Simulation summary

DFT (PBEsol) gives 4H hexagonal elemental silver (under biaxial strain of +2% in the (0001) plane) a volume of 17.1 Å³ per atom. As measured, unstrained Ag (P63/mmc) has a volume of 18.04 Å³/atom (diffraction).

HSE06 hybrid DFT gives CdHg$_{2}$MgTe$_{4}$ (I$\bar{4}$) a computed band gap of 1.15 eV.

DFT-LDA gives MgCu$_{2}$Ga (P4/mmm) a lowest optical phonon at the zone centre (negative if imaginary) of 74.22 cm⁻¹.

r2SCAN meta-GGA gives LiFeO$_{6}$Cl (P312) (remark: doubtful) a mean electron mass of 4.01 electron masses.

PET-MAD-S 1.6 (machine-learned potential) predicts that Zr2ZnAl (I4/mmm) has a lowest optical phonon at the zone centre (negative if imaginary) of 146.5 cm⁻¹.

EAM (force field) gives Pd$_{5}$Pt (P4/mmm) a volume of 14.7 Å³ per atom.

HSE12s predicts that MoAs$_{2}$ (molybdenum diarsenide) (P6$_{3}$/mmc) (in the CrAs$_{2}$ lattice) (remark: without LO-TO splitting) has a top optical phonon of 471 cm⁻¹.

PET-OMat-S (machine-learned potential) predicts that In$_{3}$GaAs$_{2}$Sb$_{2}$ (C2/m) has a volume of 25.1 Å³ per atom.

DFT (PBEsol) gives CsKLiBi (R3m) a computed band gap of 0.00 eV.

PET-MAD-S 1.6 (machine-learned potential) gives CsBr$_{2}$ (C2/m) (in the FrBr$_{2}$ lattice) a lowest optical phonon at the zone centre (negative if imaginary) of 22.57 cm⁻¹.

DFT (PBEsol) predicts that Cs$_{2}$Mg$_{3}$SiAs$_{4}$ (C222) (remark: doubtful) has a static permittivity of 13.4.

SCAN gives TlPdF$_{3}$ (Pm$\bar{3}$m) a density of states within about 0.4 eV of the Fermi level of 0.281 states/eV per atom.

Hartree-Fock predicts that Ga$_{2}$S$_{3}$ (gallium sesquisulfide) (Cm) has a volume of 26.8 Å³ per atom. Experimentally, Ga2S3 (Cc) has a volume of 21.34 Å³/atom (294 K, diffraction).

GW (G0W0@r2SCAN) predicts that CuBC$_{4}$N$_{4}$ (copper(I) tetracyanoborate) (P$\bar{4}$3m) (-2.4% biaxial (001) strain at constant perpendicular cell length) has a computed band gap of 5.23 eV.

DFT (PBEsol) predicts that CsLiTeBr4Cl2 (C2) has a mean electronic relative permittivity of 3.478 and a long-wavelength refractive index (mean over directions) of 1.865.

r2SCAN meta-GGA gives CdMg$_{2}$Se$_{3}$ (Immm) (remark: without LO-TO splitting) a top optical phonon of 232 cm⁻¹.

DFT (PBEsol) predicts that Y$_{3}$PtZn$_{3}$Si$_{2}$ (P$\bar{6}$2m) (remark: without LO-TO splitting) has a top optical phonon of 314 cm⁻¹.

PET-OMAD-S (machine-learned potential) predicts that BaSrAg$_{2}$Zn$_{2}$ (P$\bar{3}$m1) has a volume of 26.4 Å³ per atom.

r2SCAN+D3(BJ) predicts that BeCdSn$_{2}$P$_{4}$ (I$\bar{4}$) (remark: doubtful) has a static permittivity of 12.6.

HSE06 hybrid DFT gives LuOBr (lutetium oxybromide) (P4/nmm) (in the LaOBr lattice) a computed smallest direct gap of 4.432 eV.

PET-OMat-S (machine-learned potential) predicts that Al5P4Sb (I-4m2) has a shear modulus (Hill average) of 40.06 GPa, a Young's modulus (Hill average) of 101.7 GPa, an elastic constant C11 of 131.3 GPa, an elastic constant C12 of 32.31 GPa, an elastic constant C13 of 55.22 GPa and an elastic constant C33 of 112.4 GPa.

SCAN gives Mg$_{3}$PI$_{3}$ (Pm) a mean electron mass of 0.25 electron masses.

WC predicts that Cd$_{2}$HgZn$_{3}$S$_{6}$ (P3m1) (under biaxial strain of +2% in the (10$\bar{1}$0) plane) has a computed smallest direct gap of 0.574 eV.

Stillinger-Weber (force field) gives Hg$_{2}$Zn$_{3}$Se$_{4}$Te (R3m) (under biaxial strain of +0.5% in the (0001) plane) (remark: without LO-TO splitting) a top optical phonon of 315 cm⁻¹.